Simulation summary

Na2FeO4 (Cmcm, #63), (001) biaxial strain, ε∥ = -2.4%, ε⊥ = 0; PET-OMat-S (machine-learned potential) (remark: without LO-TO splitting); top zone-centre optical mode: 873 cm^-1
hexagonal-diamond Ge (P6_3/mmc, #194), under biaxial strain of +1.2% in the (10-10) plane; r²SCAN (remark: without LO-TO splitting); top zone-centre optical mode: 290 cm^-1 [observed: unstrained Ge (4-layer polytype, P63/mmc): highest zone-centre phonon = 299 cm⁻¹ (powder, Raman)]